[PBEsol0] MgZn3Se2Te2 in P3m1, -2.4% biaxial strain in the (0001) plane: calculated band gap Eg = 2.16 eV
[GGA-PBEsol] RhCu2In in P4/mmm, +1.2% uniaxial strain along [001]: minimum optical phonon frequency ω_min at the Γ point (imaginary modes negative) = 121.8 cm^-1
[GGA-PBEsol] Cu3AsTe4 in I-42m: density of electronic states g(E) within roughly 0.2 eV on either side of the Fermi level = 0.382 states/eV per atom, shear modulus (VRH average) = 19.73 GPa, Hill Young's modulus EH = 53.39 GPa, C11 = 79.89 GPa, C12 = 52.66 GPa, C13 = 50.97 GPa
[r²SCAN] Na2YBiTe3Se in Pm, +1% biaxial strain in the (010) plane: strain energy = 1.193 meV per atom, average in-plane normal stress (+ tensile, − compressive) = 0.608 GPa
[PET-OMAD-S (machine-learned potential)] CdInPS in R3m (remark: without LO-TO splitting): highest Γ-point phonon frequency = 312 cm^-1
[r²SCAN] RbZnSb in P63/mmc: volumetric mass density = 4.483 g/cm³, ⟨dNN⟩ = 3.034 Å, unit-cell parameter a = 4.548 Å, c lattice constant = 11.28 Å, average nearest-neighbor distance at the 12-coordinate Rb site = 3.852 Å [observed: a = 4.547 Å (single crystal, 100 K, single-crystal X-ray diffraction)]
[GGA-PBEsol] YSc3O8 in Cm, -0.8% biaxial strain in the (010) plane: strain energy = 1.102 meV per atom, average in-plane normal stress (+ tensile, − compressive) = -1.994 GPa
[HISS] TiPt in Cmcm: calculated band gap Eg = 0.00 eV
[WC] CaLaRhCo in Amm2: total magnetic moment per atom = 0.17 μ_B/atom
[GGA-PBEsol] Cd2MgSe2Te in P3m1: volume per atom = 29.7 Å³ per atom
[GGA-PBEsol] K3NaS4O10 in Pm (remark: doubtful): hole effective mass (harmonic mean over directions) = 7.910 m_0
[LDA] Ba3MoSe6 in C2/m (remark: doubtful: it includes the strain energy of another functional's geometry): E_f = -1.16 eV atom⁻¹